DFT results

MACE-MPA-0 (machine-learned potential) run on In2PAs (P3m1) finished: volume = 28.1 Å³ per atom
DFT (PBE) run on rock-salt HfN (Fm-3m) finished: volume = 11.6 Å³ per atom; vs experimental value: volume = 11.53 Å³/atom (diffraction)
DFT (PBE) run on CdSbAlS4 (I-4), under 6 GPa pressure finished: volume = 22.2 Å³ per atom
DFT (PBEsol) run on AuScO2 (P63/mmc) finished: volume = 13.6 Å³ per atom